Computed values

* orthorhombic Pt₇Si₄ (space group Imm2, No. 44): optB88-vdW V/N 15.3 Å³ per atom
* tetragonal Nb₄CrGe₃ (space group I4/mcm, No. 140): DFT-PBE largest local magnetic moment (spin contribution) 2.010 μB
* tetragonal Ca₃BN₃ (space group P4/mmm, No. 123), uniaxial [100] strain of +2.25%, laterally clamped: DFT-PBEsol m_e* 0.35 m₀
* trigonal Ag₂CuAl (space group P3m1, No. 156), +0.8% [11-20] uniaxial strain: PBE+D3 (remark: doubtful) mean Fermi velocity ⟨v_F⟩ 9.354 10⁵ m/s
* rhombohedral Cd₃Ga₂O₆ (space group R3m, No. 160), +3% [11-20] uniaxial strain: DFT-PBEsol V/N 13.3 Å³ per atom
* monoclinic KHS (space group P2₁/m, No. 11): DFT-PBEsol formation energy -0.80 eV per atom [measured: KHS (R-3m): formation enthalpy -264.3 kJ/mol (298.15 K)]
* monoclinic Ti₂VCN₂ (space group C2, No. 5), ordered Imm2 structure: DFT-PBEsol V/N 9.2 Å³ per atom
* tetragonal CaPbF₄ (space group P4/nmm, No. 129): PBE+D3(BJ) lattice constant a 4.446 Å, c 9.664 Å, ρ_calc 5.621 g/cm³, mean NN distance 2.291 Å
* WMoO6 (space group Cmm2), at 3 GPa: HSE06@PBE calculated electronic band gap 2.69 eV
* Sc2AlN3 (space group Immm): MS2 (remark: doubtful) m_e* 0.33 m₀
* orthorhombic Zn₃CTe (space group Pmmm, No. 47): MACE-MPA-0 (machine-learned potential) bulk modulus B 58 GPa
* CdI2-type HfS₂, +1.5% equibiaxial strain in (0001): PBE+D3(BJ) out-of-plane strain ε_⊥ for the (0001) orientation -0.619 %
* cubic AuSiAs (space group F-43m, No. 216), in the unit cell of NiSiAs: DFT-r2SCAN (remark: doubtful) near-Fermi-level density of states (DOS, window half-width ≈ 0.2 eV) 0.109 states/eV per atom
* rhombohedral CaFe₂HfO₆ (space group R32, No. 155), 3 GPa: DFT-PBEsol magnetic moment per atom 0.56 Bohr magnetons per atom
* monoclinic KSc₂AgO₄ (space group C2/m, No. 12), -1.5% [100] uniaxial strain: DFT-PBEsol maximum first-shell bond length around silver 2.308 Å, mean strain normal to the load axis 0.391 %
* diamond (C), -3% [001] uniaxial strain: non-SCC DFTB (tight binding) strain energy per atom 17.45 meV per atom, uniaxial stress (tension positive) -32.85 GPa
* cubic Ga₄As₃P (space group P-43m, No. 215), in the unit cell of In₄As₃P: GFN1-xTB (tight binding) lowest optical phonon frequency at Γ (imaginary shown as negative) 75.16 1/cm
* triclinic Se₅S (space group P1, No. 1), -1% [001] uniaxial strain: r²SCAN+D3(BJ) (remark: doubtful) reciprocal of the direction-averaged inverse hole effective mass 0.408 m₀
* hexagonal AlCo₆P₄ (space group P-6m2, No. 187): DFT-r2SCAN V/N 11.0 Å³ per atom
* Sc3In2N5 (space group Immm): mBJ m_e* 0.44 m₀
* monoclinic WMo₃O₁₂ (space group Pm, No. 6), uniaxial [100] strain of +1.5%, laterally clamped: vdW-DF-cx reciprocal of the direction-averaged inverse hole effective mass 1.785 m₀
* beta-Sn, -2.4% [110] uniaxial strain: GFN1-xTB (tight binding) V/N 22.1 Å³ per atom [measured: unstrained Sn (I41/amd): volume 27.05 Å³/atom (diffraction)]
* monoclinic WTi₃Si₂V₂ (space group Pm, No. 6): DFT-PBEsol V/N 14.5 Å³ per atom
* trigonal Al₂GaP₂As (space group P3m1, No. 156), +2% [11-20] uniaxial strain: DFT-PBE mean strain normal to the load axis -0.478 %